* AlGeP [P3m1, No. 156], (11-20) surface, 7.8 Å thin film: DFT (LDA) ionization potential 5.2 eV
* MgAg₂GeSe₄ [I-4, No. 82], (100) surface, 14.8 Å thin film: optB86b-vdW ionization potential 6.1 eV
* Mg2Nb2O7 [C2/m], (110) surface, 5.2 Å film: r2SCAN+SOC ionization potential 7.5 eV
* MgHfO3 [R-3], (10-11) surface, 8.7 Å film: DFT (r2SCAN) ionization potential 6.6 eV
* TiSnS₂Se₂ [Imm2, No. 44], (110) surface, 15.3 Å thin film: optB88-vdW ionization potential 5.9 eV
* zinc telluride (ZnTe), (110) surface, 17.1 Å thin film: LAK ionization potential 5.4 eV [experiment: ionisation energy = 5.76 eV ((110) face)]
* Sb₂SeTe₂ [P2₁/m, No. 11], nanosheet, thickness of 3 layers: rVV10 ionization potential 5.1 eV
* BaZnTiSe₄ [P4/nbm, No. 125], (100) surface, 8.1 Å thin film: hybrid DFT (HSE06) ionization potential 6.4 eV
* Hf₂ZrS₄Se₂, nanosheet: hybrid DFT (HSE06) ionization potential 6.7 eV
* SrBi₂O₄ [R-3m, No. 166], nanosheet, thickness of 2 layers: LAK ionization potential 4.6 eV
* ZrSnS₄, neutral Sn-on-Zr antisite defect in a sheet, supercell size: 36 atoms: DFT (r2SCAN) ionization potential 7.0 eV
* Hg₂SiS₄ [I-42m, No. 121], (101) surface, 15.1 Å thin film: DFT (LDA) ionization potential 6.3 eV
* Ba₄Bi₂S [C2/m, No. 12], (100) surface, 12.3 Å thin film: WC ionization potential 1.6 eV
* ZrSe₂I₂, nanosheet: SCAN+rVV10 ionization potential 6.1 eV
* TiCl2 [R3m], sheet, 3 layers: r2SCAN+D3(BJ) ionization potential 4.4 eV
* CsYbS₂ [R-3m, No. 166], (11-20) surface, 4.0 Å thin film: hybrid DFT (HSE06) (remark: 4f levels left out) ionization potential 5.6 eV